DFT results

Ga3BN2P2 in No. 156, on the lattice of Al3BN2P2 by DFT (PBEsol) -> calculated energy gap 0.00 eV
Ca4Pd4ZnHg in C2/m by HSEsol+SOC -> calculated energy gap 0.00 eV
ordered CsBa0.25Sr0.75Bi in No. 121, +1.6% biaxial strain in the (001) plane by HSE06 hybrid DFT -> calculated energy gap 1.11 eV
2H-CuGaO2 in No. 194 by revM11 -> calculated energy gap 8.73 eV; vs experiment: CuGaO2 (phase not stated): optical gap = 3.6 eV (direct absorption edge, at F and L points)
PtAuCuZn in Pmmm by HSE06 hybrid DFT -> calculated energy gap 0.00 eV
Co4S3OCl4 in No. 156, on the lattice of Ir4S3OCl4 by DFT-LDA -> calculated energy gap 0.15 eV
Cd4ZnSeTe4 in I-4m2, -2.25% biaxial strain in the (001) plane by vdW-DF3-opt1 -> calculated energy gap 0.41 eV
SnBr2 in C2/m, +1.5% uniaxial strain along [100] by HSE06 hybrid DFT -> calculated energy gap 2.51 eV; vs experiment: unstrained SnBr2 (Pnma): band gap = 3.4 eV (powder, 300 K, diffuse reflectance)
InZnF6 in No. 148 by DFT-LDA -> calculated energy gap 0.00 eV
ordered CSi1.5Ge2.5 in No. 160 by HSE06 hybrid DFT -> calculated energy gap 0.00 eV
NiNb in No. 11, on the lattice of MoNi by HSE06 hybrid DFT -> calculated energy gap 0.00 eV
ordered SrAl2Te2.5Se1.5 in No. 1 by r2SCAN meta-GGA -> calculated energy gap 2.43 eV
WO2Cl2 in Pmc21, -3% biaxial strain in the (100) plane by M08-SO -> calculated energy gap 5.27 eV; vs experiment: unstrained WO2Cl2 (Cc): band gap = 2.8 eV (UV-vis diffuse reflectance)
MgGa2Se2STe in P1 by HSE06 hybrid DFT -> calculated energy gap 2.73 eV
KRb3Sr4As4 in I4mm by HSE06 hybrid DFT -> calculated energy gap 1.41 eV
AlGaZnS2O2 in No. 5 by HSE06 hybrid DFT -> calculated energy gap 2.51 eV